1. Y2PdAu3Ga4 (space group P-4m2): HSE calculated energy band gap 0.00 eV
2. CaZrO₃ (space group R-3c, rhombohedral): HSE calculated energy band gap 5.56 eV
3. Mo₂InGaO₈ (space group Imm2, orthorhombic), P = 5 GPa: MN15-L calculated energy band gap 0.00 eV
4. Ti₄Al₂Sn₅Ge (space group Cm, monoclinic): TM calculated energy band gap 0.00 eV
5. La2TaNbN4O2 (space group Pm), on the lattice of Y2TaNbN4O2: B3LYP calculated energy band gap 3.51 eV
6. C₆H₁₄N₄O₄S₂ (space group P-1, triclinic), P = 0.5 GPa: HSE06+D3 calculated energy band gap 3.62 eV
7. HfAl₂F₈ (space group C2/m, monoclinic): GW (G0W0 from HSE06) calculated energy band gap 6.61 eV
8. 1T-NbTe₂: HISS calculated energy band gap 0.00 eV [measured: NbTe2 (C2/m): band gap = 0 eV (a metal, no gap)]
9. C₇H₈N₄O (space group P2₁, monoclinic): r²SCAN+rVV10 calculated energy band gap 3.66 eV
10. Mg₂CoCu₃O₆ (space group Pm, monoclinic), ++− spin pattern: r²SCAN calculated energy band gap 0.00 eV
11. TiCoCuAl (space group F-43m, cubic): HSE calculated energy band gap 0.00 eV
12. LiSr₂CuO₄ (space group P4/mmm, tetragonal), lattice fixed to that of LiSr₂AgO₄: HSE calculated energy band gap 1.70 eV
13. ZrVS3Se (space group Pm): HSE (remark: doubtful) calculated energy band gap 0.34 eV
14. KAg₂AuS₂ (space group C2/c, monoclinic): HSE calculated energy band gap 2.41 eV
15. ordered In₀.₇₅Ga₀.₂₅S (space group Cm, monoclinic), biaxial ε∥ = -2%, (100) plane: TPSSh calculated energy band gap 1.99 eV
16. MoO₃ (space group Cmcm, orthorhombic), uniaxial strain ε = +1% along [010]: M06 calculated energy band gap 2.02 eV [measured: unstrained MoO3 (Pnma): optical gap = 3.05 eV (direct edge, optical spectra)]
17. K2HgSnS2Te2 (space group Fmm2): HSE calculated energy band gap 0.64 eV
18. ordered NbBr₃.₅Cl₀.₅ (space group Cm, monoclinic): PBE0-1/3 calculated energy band gap 3.09 eV
19. Cu2SiSe3 (space group Cc): r²SCAN-L calculated energy band gap 0.53 eV
20. Ta₃Co₄Al (space group P4/mmm, tetragonal): GGA-PBEsol calculated energy band gap 0.00 eV
21. WMoS₃Se, ultrathin sheet, uniaxially strained in-plane by -1%, normal to a shortest lattice vector: HISS calculated energy band gap 2.28 eV
22. ScGaAl₂As₄ (space group C2/m, monoclinic): HSE12s calculated energy band gap 0.00 eV
23. KNaSrCaBr6 (space group R3): PBEsol+D3(BJ) calculated energy band gap 4.59 eV
24. MgGeP2 (space group I-42d), at 3 GPa: OFR2 calculated energy band gap 1.40 eV [measured: MgGeP2 (sphalerite, F-43m) at ambient pressure: band gap = 2.0 eV]